DFT results

- cubic copper nitride: r2SCAN+D3 volume 13.4 Å³ per atom; vs expt.: volume 13.87 Å³/atom (diffraction)
- α-Bi2O2(SeO3): PBE+D3 volume 16.1 Å³ per atom; vs expt.: volume 15.91 Å³/atom (293 K, diffraction)
- thallium mercury telluride (Tl2Hg3Te4) (space group C2/c): revPBE (remark: it relaxed far from the starting structure) lattice constant a 14.206 Å, lattice constant b 7.373 Å, lattice constant c 19.604 Å, cell angle β 113.25 degrees
- barium iron selenide (BaFe2Se3) (space group Pnma): optB86b-vdW lattice constant a 11.577 Å, lattice constant b 5.354 Å, lattice constant c 9.044 Å; vs expt.: a = 12, b = 5.471, c = 9.216 Å (300 K, diffraction, on the paper's own axes)
- GdB6 (space group Pm-3m): r2SCAN theoretical band gap 0.00 eV
- B1 rubidium chloride: revPBE highest phonon at Γ with LO-TO splitting 150 cm⁻¹, LO phonon at Γ 150 cm⁻¹; vs expt.: zone-centre LO phonon 173 cm⁻¹ (NaCl structure, 80 K, inelastic neutron scattering)
- Y-211 (Y211): PBEsol static dielectric constant 21.1; vs expt.: static permittivity 8.3 (ceramic, microwave frequency, CIP sample)
- copper diphosphide (space group P21/c): HSEsol theoretical band gap 1.48 eV; vs expt.: band gap 1.51 eV (optical absorption edge at room temperature)